First-principles data

* AlN in Fm-3m: DFT-PBEsol G_VRH 227.0 GPa, aggregate Young's modulus Y (VRH) 528.5 GPa, elastic stiffness c11 452.6 GPa, elastic stiffness c12 167.2 GPa, elastic stiffness c44 309.8 GPa; vs expt.: AlN (P63mc): shear modulus = 131 GPa, Young's modulus = 340 GPa (98% AlN ceramic)
* Heusler LuCu2In in Fm-3m, at 5 GPa: DFT-PBEsol frequency of the lowest Γ-point optical mode (negative values denote imaginary frequencies) 141.0 cm⁻¹
* Sc₂YN₃ in Cmcm, No. 63, uniaxially strained by -0.75% along [010]: DFT-PBE conduction-band effective mass 0.37 m_e
* TaZrMoSe₆, 2D sheet: DFT-PBE average nearest-neighbor distance 2.607 angstrom, separation of the outermost nuclei along the surface normal 3.305 angstrom, lattice parameter a 6.122 angstrom, average distance from the Mo site to its 6 nearest neighbors 2.598 angstrom
* SbVSe₄ in P6̄m2, No. 187, uniaxially strained by +0.5% along [112̄0]: DFT (LDA) DOS within ~0.2 eV of E_F 0.515 states/eV per atom, spin polarization near E_F -30.49 %, maximum spin magnetic moment on a single atom 0.982 Bohr magnetons
* InScN₂ in P4/mmm, No. 123: DFT (r2SCAN) volume 12.0 Å^3/atom
* PdTiSi₂ in P2₁/m, No. 11, +1.6% equibiaxial strain in (100): DFT-PBE lattice parameter a 4.830 angstrom, lattice parameter b 3.601 angstrom, unit-cell parameter c 7.093 angstrom, ρ_calc 5.675 g/cm^3, average nearest-neighbor distance 2.441 angstrom, shortest Ti nearest-neighbour distance 2.564 angstrom
* TaSiC₂ in P3m1, No. 156: PET-OMat-S (machine-learned potential) (remark: without LO-TO splitting) maximum zone-center phonon frequency (no LO-TO splitting) 775 cm⁻¹
* Ta₂VCN₂ in P3m1, No. 156: PET-MAD-S 1.6 (machine-learned potential) G_VRH 211.0 GPa, aggregate Young's modulus Y (VRH) 506.7 GPa, elastic stiffness c11 561.0 GPa, elastic stiffness c12 126.9 GPa, elastic stiffness c13 108.2 GPa, elastic stiffness c33 746.8 GPa
* In₂Ni₄MnLu in R3̄m, No. 166: DFT-PBE net magnetization 0.53 Bohr magnetons per atom
* hcp Li in P63/mmc: r²SCAN+D3(BJ) DOS within ~0.2 eV of E_F 0.449 states/eV per atom, ⟨v_F⟩ 8.443 10⁵ m/s
* CaMn₂SbBi in P3m1, No. 156, uniaxially strained by -1.6% along [112̄0]: DFT (LDA) lattice parameter a 4.237 angstrom, unit-cell parameter c 7.564 angstrom, ρ_calc 6.860 g/cm^3, average nearest-neighbor distance 2.660 angstrom, shortest Ca nearest-neighbour distance 3.080 angstrom, longest Ca–X distance (X = first-shell neighbor) 3.154 angstrom
* SbVC2, sheet: DFT-PBEsol (remark: doubtful) CBM depth below vacuum 5.32 eV
* WMoSe2Te2 in P-6m2, +1% biaxial strain in the (0001) plane, other dimensions held: PBE+D3(BJ) energy relative to the unstrained structure 2.509 meV atom⁻¹, direction-averaged in-plane stress σ_ip (positive for tension) 1.900 GPa
* VNb₂HfO₈ in Cmmm, No. 65, uniaxially strained by +1.6% along [001]: DFT-PBEsol lattice parameter a 6.628 angstrom, lattice parameter b 6.718 angstrom, unit-cell parameter c 6.173 angstrom, ρ_calc 6.563 g/cm^3, average nearest-neighbor distance 2.007 angstrom, shortest O nearest-neighbour distance 1.985 angstrom
* Os2Si3 in P-4c2: DFT-PBEsol enthalpy of formation -0.48 eV atom⁻¹; vs expt.: Os2Si3 (Pbcn): formation enthalpy = -49.5 kcal/mol (298 K)
* cubic BaZrO3 in Pm-3m, +2.4% uniaxial strain along [111], other dimensions held: GW (G0W0@LDA) computed smallest direct gap 5.004 eV; vs expt.: unstrained BaZrO3 (cubic perovskite, Pm-3m): smallest direct gap = 5.3 eV (Gamma-Gamma)
* BaSrZrTiO6 in F-43m: B3LYP computed band gap E_g 4.23 eV
* Eu₂SiO₄ in P2₁/c, No. 14: PBE+U net magnetization 2.00 Bohr magnetons per atom; vs expt.: Eu2SiO4 (orthorhombic, Pnma): saturation moment per atom = 1.71 μB (powder, 0 K)
* Ni₆GeSi in P4/mmm, No. 123, uniaxially strained by -2% along [001]: DFT-PBE energy relative to the unstrained structure 2.499 meV atom⁻¹, stress along the uniaxial loading direction (positive for tension) -3.635 GPa
* SnNbS₂Se₂, 2D sheet: DFT-PBE enthalpy of formation -0.58 eV atom⁻¹
* GeSiO₄ in C222₁, No. 20: DFT (r2SCAN) volume 14.3 Å^3/atom
* GeBi₂S₂Te₂ in I4̄m2, No. 119: DFT-PBE volume 28.7 Å^3/atom
* Au₆Cs₄S₅ in P31m, No. 157: PET-MAD-S 1.6+D3(BJ) (machine-learned potential) volume 31.6 Å^3/atom; vs expt.: volume = 32.04 Å³/atom (diffraction)
* Nb₂RbO₆ in Fd3̄m, No. 227: DFT (LDA) enthalpy of formation -2.64 eV atom⁻¹
* SnTiBa₂O₆ in Amm2, No. 38, uniaxially strained by +2.4% along [001]: DFT-PBEsol conduction-band effective mass 0.47 m_e
* Co₄SiGe in P6̄m2, No. 187: PW91 (remark: doubtful: it includes the strain energy of another functional's geometry) enthalpy of formation -0.19 eV atom⁻¹
* MoO3, sheet, +1.2% biaxial strain in its plane: revTPSS VBM depth below vacuum 8.60 eV
* β-tridymite SiO₂, +1.6% [0001] uniaxial strain, lateral dimensions fixed: DFT-PBEsol frequency of the lowest Γ-point optical mode (negative values denote imaginary frequencies) -57.58 cm⁻¹
* AlZnLiF₆ in P312, No. 149: PET-MAD-S 1.6 (machine-learned potential) elastic stiffness c44 53.76 GPa, Hill-averaged Poisson ratio 0.283, longitudinal sound velocity v_l (polycrystalline) 6.451 km s⁻¹, S-wave velocity of the polycrystalline material 3.548 km s⁻¹, Debye temperature from elastic wave velocities 548.0 K
* WSe2, sheet, on the lattice of WS2: DFT-PBE CBM depth below vacuum 3.52 eV
* AgSn2 in I4/mmm: TPSS computed band gap E_g 0.00 eV